[Quantum ESPRESSO (PBE)] 10 µm of 3C-C, doped to 2e15 cm⁻³: reverse breakdown voltage = 2110 V, electron drift velocity at the breakdown field = 1.72 10⁷ cm/s
[r2SCAN+rVV10] PbGeS2 in P-1, No. 2: density ρ = 6.00 g/cm³, cohesive energy = 3.79 eV/atom
[hybrid DFT (HSE06)] K2CdSiO4 in P21: calculated direct band gap = 4.52 eV
[DFT (r2SCAN)] PON in I212121, (010) surface: IP = 8.71 eV
[our DFT code (r2SCAN)] Cd-doped (10^18.55 cm⁻³) GaAs alloyed with 25% AlAs and grown at 400 °C with an anion share of 0.39 (remark: in holes, at the solubility limit): log10 of the doping limit in cm⁻³ = 17.48
[DFT (r2SCAN)] L21 Co2TaSn: site magnetic moment (max.) = 1.45 μB, μ_0M_s = 0.60 T, Fermi-level spin polarization magnitude = 90 %, energetic preference for ferromagnetism over the lowest-lying alternative ordering = 44.3 meV per magnetic atom
[DFT (r2SCAN)] ScNi5 in P6/mmm, No. 191: site magnetic moment (max.) = 0.52 μB, μ_0M_s = 0.30 T, Fermi-level spin polarization magnitude = 50 %, energetic preference for ferromagnetism over the lowest-lying alternative ordering = 27 meV per magnetic atom
[RPBE adsorption energies and vibrations in a desorption rate by detailed balance] Rh(111) with a surface layer of Pd3Sn (T = 170 °C, strain = +1.5%): desorption temperature T_des = 288 K
[DFT (r2SCAN)] AcIr3B2 in Cmcm, No. 63: density ρ = 14.17 g/cm³, cohesive energy = 6.75 eV/atom, density of states at the Fermi level = 0.60 per eV per atom
[VASP (PBEsol)] GaAs with 50% GaP, doped with 10^19 cm⁻³ Be, grown at 1000 °C with anion share 0.35: common logarithm of the number of holes per cubic centimeter = 19.00, log10 of the solid solubility limit in atoms/cm³ = 20.66, solute supersaturation Δμ = -0.777 eV
[our DFT code (PBEsol)] GaN: GaN with 4 H added, structure 93a4be: energy relative to the starting structure = -2.97 eV
[DFT (r2SCAN)] CaSm2SnC in P4/mmm, No. 123: formation energy per atom = -0.62 eV/atom
[DFT (r2SCAN)] Zr3Be4 in Immm, (010) surface: vacuum work function = 3.18 eV
[DFT (r2SCAN)] Th2Ni4Cu4P in Amm2, No. 38: formation energy per atom = -0.45 eV/atom
[DFT (r2SCAN)] Hf3Cu4Sn4 in C2/m, No. 12, (20-1) facet: ΔE_ads of undissociated NH3 at the r²SCAN level = -1.49 eV
[DFT (PBEsol)] phenakite (Be2SiO4): atomic volume = 8.8 Å3/atom [experiment: volume = 8.75 Å³/atom (298 K, diffraction)]
[hybrid DFT (HSE06)] Na2CdS2 in Ibam, No. 72: calculated direct band gap = 2.73 eV
[r2SCAN+rVV10] GdHCl in R-3m: site magnetic moment (max.) = 6.90 μB, μ_0M_s = 0.00 T, Fermi-level spin polarization magnitude = 0.0 %, energetic preference for ferromagnetism over the lowest-lying alternative ordering = -25 meV per magnetic atom
[hybrid DFT (HSE06)] Cs2TiS3 in Cmcm, No. 63: calculated VBM–CBM gap = 2.23 eV
[DFT (r2SCAN)] Ba2SrYPd4 in Pmm2, No. 25: calculated VBM–CBM gap = 0.00 eV
[DFT (PBE)] SrAuSn3 in I4mm, (110) surface: surface energy per unit area = 0.41 J m⁻²
[r2SCAN+rVV10] Al4Hf3S12 in C2/m, No. 12: calculated direct band gap = 0.42 eV
[r2SCAN+rVV10] AuSn2 in P63mc, (0001) surface: surface energy per unit area = 0.47 J m⁻²
[DFT (r2SCAN)] Tb3Th3Al12H in P3m1, no spin: density ρ = 6.25 g/cm³, density of states at the Fermi level = 0.206 per eV per atom